Simulation summary

GGA-PBEsol run on AlLiPI (P6₃mc) finished: volume = 25.5 Å³ per atom
PET-MAD-S 1.6 (machine-learned potential) run on Mo6GaAs (Pm-3), -1% biaxial strain in the (001) plane finished: volume = 14.9 Å³ per atom
LDA run on In₂Sb₂Se₃Te₃ (R3m) finished: volume = 27.6 Å³ per atom
SCAN run on TiHfPb₂O₆ (P4mm), biaxial ε∥ = -2%, (001) plane finished: volume = 13.3 Å³ per atom
GGA-PBE run on Ni₈CoFe₃ (P2/m), +1.5% [001] uniaxial strain finished: volume = 11.2 Å³ per atom
r2SCAN+D4 run on CdZnTe2 (P3m1) finished: volume = 31.5 Å³ per atom
GGA-PBEsol run on MnFe2Pd4Pt5 (Pmm2) finished: volume = 14.3 Å³ per atom
MACE-MPA-0+D3(BJ) (machine-learned potential) run on zirconium germanate (P2₁/c) finished: volume = 11.2 Å³ per atom [experimental value: ZrGeO4 (I41/a): volume = 10.41 Å³/atom (diffraction)]
GGA-PBE run on Co (Im-3m) finished: volume = 11.1 Å³ per atom [experimental value: Co (Fm-3m): volume = 11.13 Å³/atom (diffraction)]
LDA run on In2BrI (Cm), +1% biaxial strain in the (001) plane finished: volume = 31.3 Å³ per atom
PET-OMat-S (machine-learned potential) run on Ga₃In₄PAs₆ (R3m) finished: volume = 26.7 Å³ per atom
PET-MAD-S 1.6 (machine-learned potential) run on TiZr₂HfN₄ (Pmm2), biaxial ε∥ = -2%, (001) plane finished: volume = 11.0 Å³ per atom